Calculated properties

With HSE06, we obtain for ScGa(PO4)2 [I-4m2] a calculated least direct gap of 5.22 eV.
With r2SCAN, we obtain for Ir2AcP [P6_222, no. 180] a net magnetic moment of 0.00 μB per atom.
Calculations on Cd in 10 nm of Ga21In15N36 with VASP (PBE+U) yield a log10 of the SRH lifetime of -4.39 s.
With r2SCAN, we obtain for PaGdBa2O6 [P2_1/c, no. 14] (remark: the magnetic order is undecided) a largest atomic moment of 6.85 μB, a magnetisation of 0.00 T and a lead of parallel spins over the best other order of 0.0 meV per magnetic atom.
Calculations on ZrOF [P2_1/c, no. 14] with r2SCAN+D4 yield a net magnetic moment of 0.00 μB per atom.
Calculations on InNi4Ce [F-43m, no. 216] with r2SCAN yield a density of 9.33 g/cm³, an energy above competing phases of -4 meV/atom, a cohesive energy of 4.51 eV/atom and a states at Fermi level of 1.10 per eV per atom.
With our DFT code (PBE-D4), we obtain for Hf in FER-type silica with 0 Ge a binding of H2O of 69.8 kJ/mol, a density of 1.97 g/cm³ and a largest sphere that passes of 4.2 Å.
With PBE, we obtain for LaSb2 [I4/mmm, no. 139] a formation energy of -0.73 eV per atom. Experimentally, LaSb2 (Cmce) has a formation enthalpy of -276 kJ/mol (300 K, direct-reaction isoperibol calorimetry).
With PBE, we obtain for CsTh2Te6 [Amm2] a density of 6.40 g/cm³, an energy above competing phases of -81 meV/atom, a cohesive energy of 4.21 eV/atom and a states at Fermi level of 0.10 per eV per atom.
With r2SCAN, we obtain for the (111) facet of C54 TiGe2 [Fddd, no. 70] a surface energy of 1.26 J/m².
With RPBE, we obtain for the (001) facet of Ni2SmCa2 [C2/m, no. 12] (remark: on (001), nearest to Ca) a barrier to splitting gaseous N2 in RPBE of 0.03 eV.
With r2SCAN+rVV10, we obtain for FeBrCl [P222_1, no. 17] a volume of 26.6 Å³ per atom.
Calculations on the (0001) facet of LaSeBr [R-3m, no. 166] with r2SCAN+rVV10 yield an ionization potential of 6.25 eV.
Calculations on Rh3Pd on the Ru(0001) substrate at a temperature of 115 °C and a pressure of 2000 Pa with RPBE yield a lowest exchange energy with the second layer of 0.57 eV, a barrier of O + H of 1.21 eV and a barrier of OH + H of 0.90 eV.
With r2SCAN+rVV10, we obtain for the (221) facet of Pd3YS4 [Pm-3n, no. 223] a surface energy of 1.03 J/m².
With PBE, we obtain for Hf2ScLiGe2 [P-4m2, no. 115] a density of 8.28 g/cm³, an energy above competing phases of 127 meV/atom, a cohesive energy of 4.87 eV/atom and a states at Fermi level of 0.73 per eV per atom.
Calculations on Pb2CsF5 [I4/mmm, no. 139] with r2SCAN yield a volume of 19.4 Å³ per atom.
Calculations on PtPb7I16 [P-1, no. 2] with HSE06 yield a calculated least direct gap of 2.28 eV.
Calculations on diamond (C) containing 10^18.5 B atoms/cm³ after growth at 1500 °C with VASP (PBEsol) (remark: in holes, at the solubility limit) yield a log10 of the doping limit per cm³ of 19.70.
Calculations on Ni8Th3Y [Fmmm, no. 69] with r2SCAN yield a net magnetic moment of 0.00 μB per atom.
Calculations on rhombohedral GeTe with r2SCAN+rVV10 yield a formation energy of -0.04 eV per atom. When GeTe (R3m) is measured, the formation enthalpy is -49.6 kJ/mol, or -0.257 eV per atom (at 298 K).
Calculations on KSiHS [Pnma, no. 62] with r2SCAN+rVV10 yield a volume of 21.7 Å³ per atom.
Calculations on Al2Ga7ScO15 [R-3, no. 148] with r2SCAN yield a net magnetic moment of 0.00 μB per atom.
With r2SCAN, we obtain for PtP2 [Pnnm, no. 58] a density of 8.87 g/cm³ and a cohesive energy of 4.90 eV/atom. When PtP2 (pyrite, Pa-3) is measured, the density is 9.25 g/cm³.